Simulation summary

Al4 Ba1 [I4/mmm], (100) face, d_slab = 6.9 Å | GGA-PBE | work function 3.62 eV
Ce2BiO2 [I4/mmm], (101) surface, 3.8 Å film | GGA-PBEsol | work function 2.41 eV
Ge2 Ir1 Ni1 Ti2 [Pmn2_1], (100) face, d_slab = 5.8 Å | r²SCAN | work function 4.58 eV
CsCl-type RuSi, (110) face, d_slab = 6.1 Å | optB88-vdW | work function 5.26 eV
PdNiGeSi [P21], (001) surface, 16.7 Å film | r²SCAN+rVV10 | work function 4.59 eV
Au2 Cu9 Pt1 [P-3m1], (0001) face, d_slab = 12.8 Å | GGA-PBE | work function 4.85 eV
Ir1 Si1 [P2_13], (001) face, d_slab = 9.5 Å | r²SCAN+rVV10 | work function 4.78 eV; vs expt.: Ir1 Si1 (Pnma): work function = 5.08 eV (photoemission in UHV)
MnP-type NiSi [Pnma], (001) face, d_slab = 8.3 Å | AM05 | work function 4.27 eV; vs expt.: NiSi (Pnma): work function = 4.84 eV (approximate value)